{"formula": "cristobalite-type boron arsenate", "sg": "I-4, no. 82", "case": "+1% uniaxial deformation along [110]", "xc": "PBE0@PBE", "theoretical minimum direct band gap [eV]": 7.487}
{"formula": "SnNiPF", "sg": "P4/mmm, no. 123", "case": "under 8 GPa", "xc": "DFT (PBE)", "relative volume change [%]": -9.994}
{"formula": "HfSiC2", "sg": "P3m1", "case": "P3m1 order with 12% unlike pairs", "xc": "MACE-MPA-0 (machine-learned potential)", "V/N [Å3/atom]": 13.2}
{"formula": "InB2N3", "case": "two-dimensional (2D) nanosheet, +1.5% in-plane uniaxial strain perpendicular to the shortest lattice vector", "xc": "DFT (PBE)", "E_vac − E_VBM [eV]": 5.20}
{"formula": "Cu2PdSn", "sg": "P21/m, no. 11", "case": "-1% isotropic strain within the (001) plane", "xc": "r2SCAN meta-GGA", "V/N [Å3/atom]": 14.7}
{"formula": "bismuth scandium oxide", "sg": "R3c, no. 161", "expt.": "BiScO3 (C2): volume 13.73 Å³/atom (diffraction)", "xc": "DFT (PBEsol)", "V/N [Å3/atom]": 13.5}
{"formula": "Ga2TeSe", "sg": "P3m1, no. 156", "case": "(0001) biaxial strain, ε_∥ = +1.6%, ε_⊥ = 0", "xc": "MACE-MPA-0+D3(BJ) (machine-learned potential)", "total energy per atom referenced to zero strain [meV atom⁻¹]": 3.886, "direction-averaged in-plane stress σ_ip (positive for tension) [GPa]": 1.403}
{"formula": "AgIn", "sg": "P-6m2, no. 187", "xc": "DFT (PBEsol)", "mean density of states in a window of roughly ±0.2 eV centred on E_F [states/eV per atom]": 0.284, "average v_F [10⁵ m/s]": 11.34}
{"formula": "hafnium orthosilicate", "sg": "I41md, no. 109", "case": "under 5 GPa", "expt.": "HfSiO4 (I41/amd) at ambient pressure: volume 10.73 Å³/atom (diffraction)", "xc": "DFT-LDA", "V/N [Å3/atom]": 9.7}
{"formula": "cadmium(II) sulfide", "sg": "P63/mmc, no. 194", "expt.": "CdS (wurtzite, P63mc): band gap 2.45 eV", "xc": "HSE06 hybrid DFT", "theoretical electronic band gap [eV]": 1.63}
{"formula": "LiInIr4O8", "sg": "F-43m, no. 216", "xc": "DFT (PBE)", "formation energy [eV per atom]": -0.72}
{"formula": "Mg2ZnO3", "sg": "P-3m1, no. 164", "case": "+1% isotropic strain within the (0001) plane", "xc": "PET-OMat-S (machine-learned potential)", "V/N [Å3/atom]": 10.0}
{"formula": "V2S3Te", "sg": "P3m1", "xc": "HSEsol", "theoretical electronic band gap [eV]": 0.00}
{"formula": "Hf2Zr5N7", "sg": "C2/m", "case": "C2/m order with 33% unlike pairs", "xc": "DFT (PBE)", "mean density of states in a window of roughly ±0.4 eV centred on E_F [states/eV per atom]": 0.322, "relative energy taking the C2/m atomic ordering with 38% unlike-species pairs as zero [meV atom⁻¹]": 2.038}
{"formula": "Mo3VS2Te6", "sg": "Pmm2, no. 25", "case": "-1.5% isotropic strain within the (010) plane", "xc": "DFT-LDA", "remark": "doubtful", "mean density of states in a window of roughly ±0.4 eV centred on E_F [states/eV per atom]": 0.331}
{"formula": "Sr2OCl2", "sg": "Cmmm, no. 65", "xc": "GLLB-SC", "electron effective mass [m0]": 0.54}
{"formula": "Sr2TiMnO6", "sg": "P4/mmm", "case": "at 8 GPa", "xc": "PBE+U", "remark": "not the ground state", "magnetization M [Bohr magnetons per atom]": 0.30}
{"formula": "Co3NiSi4", "sg": "R3, no. 146", "case": "+1.5% isotropic strain within the (0001) plane", "xc": "WC", "V/N [Å3/atom]": 11.0}
{"formula": "Hf3Ti5Si8", "sg": "Pmm2, no. 25", "xc": "DFT (PBEsol)", "mean density of states in a window of roughly ±0.4 eV centred on E_F [states/eV per atom]": 0.525}
{"formula": "BaSrZr2O6", "sg": "Cmcm, no. 63", "xc": "r2SCAN meta-GGA", "longest O bond length in the first coordination shell [Å]": 2.109}
{"formula": "HfTiN2", "sg": "Pmmn", "xc": "vdW-DF-C09", "formation energy [eV per atom]": -2.17}
{"formula": "ScInSi2O7", "sg": "C2, no. 5", "case": "-1% isotropic strain within the (001) plane", "xc": "SevenNet-l3i5 (machine-learned potential)", "total energy per atom referenced to zero strain [meV atom⁻¹]": 1.585, "direction-averaged in-plane stress σ_ip (positive for tension) [GPa]": -2.107}
{"formula": "hafnium titanate", "sg": "P-4m2, no. 115", "xc": "DFT (PBE)", "lowest q = 0 optical phonon frequency ν_opt (minus sign if imaginary) [cm⁻¹]": -138.6}
{"formula": "TiSi4C5", "sg": "R3m, no. 160", "case": "-1% isotropic strain within the (0001) plane", "xc": "DFT (PBE)", "theoretical electronic band gap [eV]": 0.89}